Cu10InSn [C2/m], -1.6% biaxial strain in the (010) plane
functional: r²SCAN
remark: without LO-TO splitting
highest optical phonon frequency at Γ: 246 cm⁻¹

monoclinic As2BiScSe4Te2 [No. 8]
functional: PET-OMAD-S+D3(BJ) (machine-learned potential)
G_VRH: 25.69 GPa
polycrystalline Young's modulus (Hill): 65.39 GPa
highest phonon frequency at q = 0 for the cell used in the calculation: 266.0 cm⁻¹
excess enthalpy over a mechanical mixture of Cm ScAs3Se4Te2 and Cm ScBi3Se4Te2: -0.234 meV/atom
Poisson's ratio (Voigt–Reuss–Hill average): 0.272

orthorhombic BaCu4As2 (barium copper arsenide) [No. 65], (100) biaxial strain, ε = +2.4%
functional: GGA-PBEsol
theoretical electronic band gap: 0.00 eV

GaAlB2Sb4 [Amm2]
functional: SevenNet-l3i5 (machine-learned potential)
min. optical phonon freq. at Γ (imag. as negative): 48.50 cm⁻¹

hexagonal LaCuAs (lanthanum copper arsenide) [No. 194]
functional: HSE
min. optical phonon freq. at Γ (imag. as negative): 94.88 cm⁻¹

Ba2SnOS3 [Immm]
functional: MACE-MPA-0 (machine-learned potential)
K_0: 49 GPa

orthorhombic CuGaSeTe [No. 24], (100) biaxial strain, ε = +0.8%
functional: r²SCAN
remark: without LO-TO splitting
highest optical phonon frequency at Γ: 220 cm⁻¹

monoclinic HgPb2Cl4 (mercury lead chloride) [No. 12]
functional: HSE
ΔH_f: -1.01 eV/atom

L12 zirconium trialuminide
functional: EAM (force field)
atomic volume: 18.4 Å3/atom
lab value: ZrAl3 (I4/mmm): volume = 17.26 Å³/atom (diffraction)

SrCoO2 [P3121]
functional: MACE-MPA-0 (machine-learned potential)
K_0: 86 GPa

eta-N2Ti3 [No. 166]
functional: GGA-PBEsol
K_0: 215 GPa

tetragonal ZrTiPt intermetallic [No. 107]
functional: GGA-PBEsol
K_0: 161 GPa